## Bi3TaO7 (#2)
DD-RSH-CAM with spin-orbit coupling results
calculated band gap: 3.84 eV

## Mn2Ga5 (#127)
r2SCAN results
shear modulus: 60 GPa
Young's modulus: 145 GPa

## HfTaPt6 (#194), wavelength: 555, thickness: 200
PBEsol, for the best-conducting or the mean polarisation results
remark: above a zero of ε1 at 0.33 eV that is too damped to count
energy of the lowest plasmon for the best-conducting or the mean polarisation: 13.56 eV

## CaZrGeO5 (#2)
r2SCAN results
calculated Kane energy of the transition across the least direct gap: 0.27 eV

## layered Li2MnO3 (#12)
r2SCAN+rVV10 results
formation energy: -2.30 eV/atom
experimental value: formation enthalpy -1230 kJ/mol (powder, quoted experimental value)

## Sr2ZnS3 (#62)
strained cells' levels (r2SCAN, without spin-orbit coupling) results
electrons' deformation potential: 2.8 eV

## barium aluminum silicate (#147)
r2SCAN results
magnetic moment: 0.00 μB/atom

## As2Te2Se (#166)
r2SCAN, of the electrons alone, at long wavelengths results
birefringence: 2.167
refractive index: 5.735

## 1T-TiS2 (P-3m1)
r2SCAN+rVV10 results
volume: 19.3 Å³/atom
experimental value: volume 18.96 Å³/atom (diffraction)

## yavapaiite-type BaGe(PO4)2 (C2/m)
HSE06 results
electronic permittivity: 2.72
lowest optical vibration at Γ: 71 cm⁻¹
highest vibration at Γ, with the longitudinal shift: 1243 cm⁻¹

## Ti4V3 (P21/m)
r2SCAN results
formation energy: 0.00 eV/atom

## Ag2In2SeS3 (#5)
r2SCAN+rVV10 results
density: 5.15 g/cm³
energy above competing phases: 5 meV/atom
cohesive energy: 3.47 eV/atom

## Ge5Te6 (#12)
HSE06 results
calculated least direct gap: 0.68 eV
calculated band gap with spin-orbit coupling: 0.26 eV

## Rb2Sn2O3 (R-3m)
HSE06 results
calculated least direct gap: 1.65 eV

## dicopper sulfide (#96)
r2SCAN+rVV10 results
volume: 14.3 Å³/atom
experimental value: volume 15.02 Å³/atom (diffraction)

## LiMgAlMo3O12 (#2)
HSE06 results
volume: 13.7 Å³/atom